First-principles data

Calculations on boron nitride (space group P$\bar{6}$m2, hexagonal) with DFT (LDA) yield a theoretical band gap of 4.23 eV. As measured, it has an optical gap of 6.04 eV (deep-UV cryogenic micro-photoluminescence of the exciton).
With PET-OMat-S (machine-learned potential), we obtain for SrCaRu2O6 (space group Fm-3m) a volume of 12.3 Å³/atom.
Calculations on BaCaOS (space group R3m, rhombohedral) with SevenNet-l3i5+D3(BJ) (machine-learned potential) (remark: without LO-TO splitting) yield a top optical phonon of 339 cm-1.
Calculations on GaSc$_2$BN$_4$ (space group Pm, monoclinic) with DFT-PBE yield a theoretical band gap of 1.79 eV.
Calculations on a 2D form of ZrSSe (+1% biaxial strain in its plane) with GFN1-xTB (tight binding) yield a hole mass (harmonic mean over directions) of 0.508 m_e, an energy relative to the unstrained cell of 1.692 meV/atom and a mean in-plane stress, positive in tension of 0.626 N/m.
With DFT (r2SCAN), we obtain for RbKNb$_2$O$_6$ (space group P4/mmm, tetragonal) (+1.6% uniaxial strain along [001]) a lattice constant a of 5.668 Å, a lattice constant c of 4.082 Å, a density of 5.145 g/cm³, a mean distance to the nearest neighbour of 2.178 Å, a shortest distance from Rb to its first shell of neighbours of 2.834 Å and a longest distance from Rb to its first shell of neighbours of 2.871 Å.
Calculations on Pb$_2$Cd$_2$SnTe$_5$ (space group R3m, rhombohedral) (+0.75% biaxial strain in the (0001) plane) with PET-OMat-S (machine-learned potential) yield a volume of 32.5 Å³/atom.
Calculations on Sr$_2$OF$_2$ (space group Cmmm, orthorhombic) with DFT (LDA) yield a theoretical smallest direct gap of 2.879 eV.